{"compound": "intermetallic CoVAl", "space_group": "I4mm", "method": "LDA", "electronic DOS in a window of about ±0.2 eV centered on the Fermi energy [states/eV per atom]": 0.966, "Fermi-surface average of vF [10⁵ m/s]": 2.009}
{"compound": "hafnium titanium germanide (HfTiGe)", "space_group": "P-62m", "system": "uniaxial strain ∥ [11-20]: +1%", "method": "r2SCAN", "calculated band gap [eV]": 0.00}
{"compound": "mercury silver antimonide (Hg2AgSb)", "space_group": "Amm2", "method": "PBEsol", "density [g/cm^3]": 9.689, "⟨dNN⟩ [Å]": 2.752, "cell length a [Å]": 5.228, "unit cell dimension b [Å]": 4.941, "length of lattice vector c [Å]": 8.370, "average first-shell bond length around the Hg site [Å]": 3.230}
{"compound": "Ga4AlP5", "space_group": "R3m", "system": "+2.4% biaxial strain in the (0001) plane", "method": "GFN1-xTB (tight binding)", "mean atomic volume [Å3/atom]": 23.1}
{"compound": "Ti2W2CoPt3Si8", "space_group": "C2/m", "method": "PBEsol", "electronic DOS in a window of about ±0.4 eV centered on the Fermi energy [states/eV per atom]": 0.465}
{"compound": "Co8P8Te5Se3", "space_group": "P1", "system": "ε_biax = -3% in the (001) plane", "method": "PBEsol", "calculated Eg^dir [eV]": 0.438}
{"compound": "CI2Se4", "space_group": "Pna21", "system": "at 4 GPa", "method": "HSE06+D3", "cell length a [Å]": 21.10, "unit cell dimension b [Å]": 3.959, "length of lattice vector c [Å]": 8.430, "density [g/cm^3]": 5.487, "⟨dNN⟩ [Å]": 2.162, "d_min(I–first shell) [Å]": 2.636}
{"compound": "Hf2Sn3S6Se4", "space_group": "P3m1", "method": "r²SCAN+rVV10", "electron effective mass [m_e]": 0.52}
{"compound": "lutetium oxide iodide", "space_group": "P4/nmm", "method": "rVV10", "arithmetic mean of the Voigt and Reuss shear moduli [GPa]": 24.27, "E_VRH [GPa]": 60.72, "second-order elastic constant C11 [GPa]": 136.4, "second-order elastic constant C12 [GPa]": 33.41, "second-order elastic constant C13 [GPa]": 14.53}
{"compound": "intermetallic Co5Cu2", "space_group": "C2/m", "method": "PBEsol", "magnetic moment per atom [μ_B/atom]": 1.14}
{"compound": "Cd5ZnS2Te4", "space_group": "Cm", "method": "r2SCAN", "mean atomic volume [Å3/atom]": 30.5}
{"compound": "tantalum disulphide", "space_group": "Fmm2", "system": "orthorhombic Fmm2 starting geometry", "method": "r²SCAN+rVV10", "electronic DOS in a window of about ±0.4 eV centered on the Fermi energy [states/eV per atom]": 0.609}
{"compound": "magnesium indium aluminum telluride (MgInAlTe4)", "space_group": "I-4", "method": "PET-OMAD-S (machine-learned potential)", "ΔEf [eV atom⁻¹]": -0.48}
{"compound": "Mg4RuAg3", "space_group": "P4/mmm", "method": "r2SCAN", "mean atomic volume [Å3/atom]": 17.1}
{"compound": "copper(II) sulphide", "space_group": "P63mc", "method": "PBEsol", "electronic DOS in a window of about ±0.2 eV centered on the Fermi energy [states/eV per atom]": 0.738, "Fermi-surface average of vF [10⁵ m/s]": 4.526, "ΔE relative to C2/m [meV per atom]": -50.73}
{"compound": "delafossite AgAlO2", "space_group": "R-3m", "system": "-1.6% uniaxial strain along [1-100]", "method": "PBEsol", "mean atomic volume [Å3/atom]": 10.9, "measured": "unstrained AgAlO2 (P63/mmc): volume 11.09 Å³/atom (diffraction)"}